DFT results

PET-MAD-S 1.6+D3(BJ) (machine-learned potential) predicts that MgGeO3 [P21/m] (at 4 GPa) has a V/N of 11.2 Å3/atom. As measured, MgGeO3 (C2/c) at ambient pressure has a volume of 10.88 Å³/atom (293 K, diffraction).

r2SCAN predicts that Co6ZnGe [P4/mmm, no. 123] (spins ferromagnetic) has a calculated band gap of 0.00 eV.